* Ce2O2Se [No. 164]: PBEsol+SOC magnetic moment 0.38 μB per atom
* Zr2SSeTe2 [No. 156], at a pressure of 1.5 GPa: HSE06+D3(BJ) V/N 24.4 Å³ per atom
* Fr2Mn2BrCl5 [Amm2], +2.4% uniaxial strain along [100]: MVS (remark: not the ground state) magnetic moment 1.00 μB per atom
* 27R-SiC [R3m], -1% uniaxial strain along [0001]: r²SCAN+D3(BJ) mean electronic dielectric constant ε_∞ 6.593, zero-frequency electronic refractive index (directional average) 2.568, signed birefringence (n_ε − n_ω) 0.032; vs experimental value: unstrained SiC (6-layer polytype, P63mc): size of the birefringence = 0.043 (at 589 nm, Thibault's sodium-light value); unstrained SiC (trigonal): refractive index = 2.654 (293 K); unstrained SiC (α): electronic permittivity = 6.7 (from n squared)